C5H4N6O4 (Pca21): theory against experiment

Volume: calculated: r²SCAN+rVV10 10.58 Å³/atom | lab: 11.19 Å³/atom (173 K, diffraction)